{"compound": "carbon", "system": "2D sheet, +3.2% biaxial strain in its plane", "method": "PBEsol", "remark": "without LO-TO splitting", "maximum zone-center phonon frequency (no LO-TO splitting) [cm⁻¹]": 1401}
{"compound": "rhombohedral FeMnBi2O6", "space_group": "R3, no. 146", "method": "LAK", "magnetization M [μB/atom]": 0.77}
{"compound": "monoclinic thallium tetrafluoroaluminate", "space_group": "C2/c, no. 15", "method": "HSE06@PBE", "calculated VBM–CBM gap [eV]": 5.37}
{"compound": "tetragonal RbKSeBr6", "space_group": "P4/nmm, no. 129", "method": "PBE", "D_calc [g/cm³]": 3.627, "average nearest-neighbor distance ⟨dNN⟩ [Å]": 2.866, "cell length a [Å]": 7.627, "unit-cell parameter c [Å]": 10.75}
{"compound": "monoclinic Hg5PbS2Se4", "space_group": "Cm, no. 8", "method": "r²SCAN+rVV10", "remark": "doubtful: it includes the strain energy of another functional's geometry", "formation energy per atom [eV per atom]": -0.24}
{"compound": "trigonal AlGaP2", "space_group": "P3m1, no. 156", "system": "+1% uniaxial strain along [1-100]", "method": "PET-OMAD-S (machine-learned potential)", "strain-induced change in total energy [meV/atom]": 0.670, "longitudinal stress in uniaxial tension (+) or compression (−) [GPa]": 1.108}
{"compound": "AuAl3", "space_group": "Fm-3m", "system": "on the lattice of AuGa3", "method": "PBE", "calculated VBM–CBM gap [eV]": 0.00}
{"compound": "stannite copper manganese tin sulfide", "system": "+2.25% biaxial strain in the (001) plane", "method": "PBEsol", "electronic density of states near the Fermi level (within about 0.2 eV) [states/eV per atom]": 0.158, "spin polarization around the Fermi energy [%]": 19.70, "maximum atom-resolved spin moment [μ_B]": 3.918, "strain-induced change in total energy [meV/atom]": 4.576, "average in-plane stress (tensile positive) [GPa]": 1.698, "measured": "unstrained Cu2MnSnS4 (I-42m): ordered moment = 4.28 μB (single crystal, for Mn, 2 K, single-crystal neutron diffraction)"}
{"compound": "tetragonal AlIn2As3", "space_group": "I-4m2, no. 119", "system": "-1% uniaxial strain along [110]", "method": "r2SCAN", "cell length a [Å]": 4.199, "unit-cell parameter c [Å]": 17.95, "D_calc [g/cm³]": 5.051, "average nearest-neighbor distance ⟨dNN⟩ [Å]": 2.554, "shortest Al nearest-neighbour distance [Å]": 2.486, "longest center-to-vertex distance in the Al coordination polyhedron [Å]": 2.486}
{"compound": "In2Si2O7", "space_group": "C2/m", "method": "PBE", "calculated VBM–CBM gap [eV]": 2.69}
{"compound": "Ta2NbN3", "space_group": "P-62m", "method": "MACE-MPA-0 (machine-learned potential)", "atomic volume [Å³ per atom]": 11.2}
{"compound": "orthorhombic barium nitridoborate", "space_group": "P212121, no. 19", "method": "PBE", "remark": "doubtful: it includes the strain energy of another functional's geometry", "formation energy per atom [eV per atom]": -1.01}
{"compound": "spinel cadmium indate", "space_group": "Fd-3m, no. 227", "system": "+2.4% biaxial strain in the (001) plane, other dimensions held", "method": "PBE", "strain-induced change in total energy [meV/atom]": 12.63, "average in-plane stress (tensile positive) [GPa]": 5.819}
{"compound": "rhombohedral Al3GaZnMgO8", "space_group": "R3m, no. 160", "method": "PBE", "calculated Eg (direct) [eV]": 4.052}
{"compound": "trigonal In2NP", "space_group": "P3m1, no. 156", "method": "r2SCAN", "electronic density of states near the Fermi level (within about 0.2 eV) [states/eV per atom]": 0.101}
{"compound": "α-cristobalite silica", "space_group": "P41212, no. 92", "method": "BKS (force field)", "atomic volume [Å³ per atom]": 13.2, "measured": "volume = 14.40 Å³/atom (338 K, diffraction)"}
{"compound": "monoclinic Al5NiTi2", "space_group": "P2, no. 3", "method": "PBEsol", "cell length a [Å]": 4.743, "b [Å]": 5.542, "unit-cell parameter c [Å]": 4.801, "D_calc [g/cm³]": 3.993, "average nearest-neighbor distance ⟨dNN⟩ [Å]": 2.668, "cell angle beta (conventional cell) [degrees]": 107.5}
{"compound": "GaSb4As5", "space_group": "Cm", "method": "optB88-vdW", "hole effective mass mh* harmonically averaged over directions [m_0]": 0.376}
{"compound": "CdMnSSe", "space_group": "P3m1", "system": "spins alternating (10-11) planes", "method": "vdW-DF-C09", "maximum atom-resolved spin moment [μ_B]": 4.351}
{"compound": "hexagonal Ba3PBi", "space_group": "P63/mmc, no. 194", "method": "PBE", "atomic volume [Å³ per atom]": 42.7}
{"compound": "rhombohedral FeNi3", "space_group": "R-3m, no. 166", "system": "at 12 GPa", "method": "r2SCAN", "electronic density of states near the Fermi level (within about 0.2 eV) [states/eV per atom]": 0.877, "average band velocity magnitude at EF [10⁵ m/s]": 3.591, "spin polarization around the Fermi energy [%]": -69.12, "maximum atom-resolved spin moment [μ_B]": 2.713, "measured": "Fe0.25Ni0.75 (Pm-3m) at ambient pressure: ordered moment = 3.1 μB (single crystal, for Fe, 300 K, atomically ordered, neutron scattering)"}
{"compound": "trigonal Cu4Cl3Br", "space_group": "P3m1, no. 156", "method": "PET-MAD-S 1.6 (machine-learned potential)", "formation energy per atom [eV per atom]": -0.52}
{"compound": "LuLaTe6", "system": "sheet, +1.5% biaxial strain in its plane", "method": "vdW-DF-C09", "vacuum work function [eV]": 5.32}
{"compound": "hexagonal Li3Cl2Br", "space_group": "P-6m2, no. 187", "method": "PBEsol", "hole effective mass mh* harmonically averaged over directions [m_0]": 0.819}
{"compound": "trigonal MoCrN2", "space_group": "P-3m1, no. 164", "method": "PBE", "atomic volume [Å³ per atom]": 9.1}
{"compound": "orthorhombic Al2GaAs3", "space_group": "Imm2, no. 44", "system": "at 3 GPa", "method": "GLLB-SC", "hole effective mass mh* harmonically averaged over directions [m_0]": 0.243}
{"compound": "cubic calcium disilicide", "space_group": "Fm-3m, no. 225", "method": "LDA", "electronic density of states near the Fermi level (within about 0.2 eV) [states/eV per atom]": 0.413, "average band velocity magnitude at EF [10⁵ m/s]": 5.645}
{"compound": "trigonal ZnPb2S3", "space_group": "P-3m1, no. 164", "method": "LDA", "atomic volume [Å³ per atom]": 21.8}
{"compound": "monoclinic Ni3CoGe2Si2", "space_group": "Pm, no. 6", "system": "+1.6% biaxial strain in the (010) plane, other dimensions held", "method": "PBE", "calculated VBM–CBM gap [eV]": 0.00}
{"compound": "ZrWSe5", "space_group": "I4mm", "system": "at 3 GPa", "method": "GFN1-xTB (tight binding)", "atomic volume [Å³ per atom]": 35.9}
{"compound": "rhombohedral NbMoCN", "space_group": "R3m, no. 160", "method": "PBE", "cell length a [Å]": 3.136, "unit-cell parameter c [Å]": 15.34, "D_calc [g/cm³]": 8.195, "average nearest-neighbor distance ⟨dNN⟩ [Å]": 2.145, "shortest Nb nearest-neighbour distance [Å]": 2.197, "longest center-to-vertex distance in the Nb coordination polyhedron [Å]": 2.212}
{"compound": "monoclinic NiFeB2", "space_group": "P21/m, no. 11", "method": "PBEsol", "electronic density of states near the Fermi level (within about 0.2 eV) [states/eV per atom]": 0.387}